Simulation summary

- AlB2-type VB2 in #191: WC volume 8 Å³/atom [measured: volume = 7.82 Å³/atom (diffraction)]
- Nb4Mo2Co7 intermetallic in #160, +1.2% isotropic strain within the (0001) plane: PBEsol lattice constant a 4.824 Å, lattice constant c 25.29 Å, density 9.543 g/cm³, mean distance to the nearest neighbour 2.473 Å, shortest distance from Nb to its first shell of neighbours 2.536 Å, longest distance from Nb to its first shell of neighbours 3.068 Å
- zirconium platinum germanide (ZrPtGe2) in #129, at p = 4 GPa: MACE-MPA-0 (machine-learned potential) volume 17 Å³/atom
- sodium iron hydride (NaFeH3) in #194, ↑↑ spin arrangement: MGGAC magnetic moment 0.4 μB/atom
- tin oxide (SnO2) in #122: MACE-MPA-0 (machine-learned potential) volume 23 Å³/atom [measured: SnO2 (P42/mnm): volume = 11.91 Å³/atom (diffraction)]
- Co2B in I4/mcm, at 5 GPa: HSE06 volume 9 Å³/atom [measured: Co2B (I4/mcm) at ambient pressure: volume = 8.85 Å³/atom (diffraction)]
- GdBiSO2 in #8: HSE06 calculated band gap 2.5 eV
- A-La2O3: GW (G₀W₀@PBE) calculated band gap 5.4 eV [measured: band gap = 5.4 eV]
- ScGeBiTe4, 2D form, under an in-plane biaxial strain of +1%: GW (G₀W₀@PBEsol) (remark: doubtful: the step to a band edge, which was taken from another method's bands, may not hold here) calculated smallest direct gap 1.342 eV
- CuAg4Zn4 in I4/mmm, on the lattice of AuAg4Zn4: LDA calculated band gap 0.0 eV
- SO3 in #14, ε_[001] = +2%, uniaxial: DD-RSH-CAM calculated smallest direct gap 10.85 eV
- Ca4Zn2N2BiSb in #123, +4.5% shear, axes [001] and [110]: r²SCAN density of states within about 0.2 eV of the Fermi level 0.092 states/eV per atom, energy relative to the unstrained cell 7.795 meV/atom, shear stress 2.707 GPa
- lanthanum iron oxide (LaFeO3) in #167: GAM calculated band gap 0.0 eV
- MgLa2Cu3Al4 intermetallic in #115, -1.2% isotropic strain within the (100) plane: PET-OMat-S (machine-learned potential) energy relative to the unstrained cell 1.984 meV/atom, mean in-plane stress, positive in tension -1.392 GPa
- antifluorite Be2Si: PBEsol density of states within about 0.2 eV of the Fermi level 0.141 states/eV per atom
- AgC2N3 in #63, ε_[001] = +1%, uniaxial: r²SCAN electron effective mass 0.44 m_e
- Al6C3N2 in R-3m, +1% uniaxial strain along [1-100]: PBEsol energy relative to the unstrained cell 0.709 meV/atom, uniaxial stress, positive in tension 2.081 GPa
- HgMn3Se3Te in #156, ferromagnetic configuration: r²SCAN+rVV10 largest spin moment on one atom 4.556 μB
- calcium nickel nitride (Ca2NiN2) in #12: r²SCAN density of states within about 0.2 eV of the Fermi level 0.247 states/eV per atom
- GaNi2Al intermetallic in #225: LDA (VWN) density of states within about 0.2 eV of the Fermi level 0.422 states/eV per atom, mean Fermi velocity 7.227 10⁵ m/s
- Ag5NiSn2 intermetallic in #160: HSE06 (remark: doubtful: it includes the strain energy of another functional's geometry) formation energy 0.0 eV/atom
- zirconium niobium magnesium carbide (Zr3NbMg2C2) in #164, P3m1 ordering, 0% unlike pairs: r²SCAN density 4.944 g/cm³, mean distance to the nearest neighbour 2.507 Å, lattice constant a 3.304 Å, lattice constant c 31.20 Å
- HfZrCo2Zn2 intermetallic in #38, +3% shear, axes [010] and [100]: PET-OMat-S (machine-learned potential) energy relative to the unstrained cell 3.904 meV/atom, shear stress 2.718 GPa
- TiMn2Al in P4/mmm: MACE-MPA-0 (machine-learned potential) volume 13 Å³/atom
- TlI-type SnS, +2% isotropic strain within the (010) plane: LMBJ hole mass (harmonic mean over directions) 0.185 m_e [measured: unstrained SnS (orthorhombic, Pnma): hole mass = 0.95 m_e (density-of-states)]
- Mn3Fe4 intermetallic in #139: GAM density of states within about 0.2 eV of the Fermi level 1.289 states/eV per atom, spin polarisation near the Fermi level 50.79 %, largest spin moment on one atom 2.553 μB
- U2Ni2In in P4/mbm: r²SCAN+SOC magnetic moment 0.7 μB/atom
- CoCu3 intermetallic in #221: r²SCAN density 8.958 g/cm³, mean distance to the nearest neighbour 2.538 Å, lattice constant a 3.590 Å, mean distance from the Cu site to its 12 nearest neighbours 2.538 Å
- Ba4Zn2Al intermetallic in #166: LDA (VWN) density of states within about 0.2 eV of the Fermi level 0.972 states/eV per atom
- CoPt3 intermetallic in #65: PBEsol orbital moment of the most magnetic element 0.068 μB, Poisson's ratio (Hill average) 0.321, longitudinal speed of sound in a polycrystal 4.683 km/s, transverse speed of sound in a polycrystal 2.402 km/s, elastic Debye temperature 331.6 K
- niobium platinum germanide (NbPtGe) in #62: optB88-vdW density of states within about 0.4 eV of the Fermi level 0.605 states/eV per atom
- RhNi4 intermetallic in #139, -2% isotropic strain within the (001) plane: PBEsol strain normal to the (001) plane 2.466 %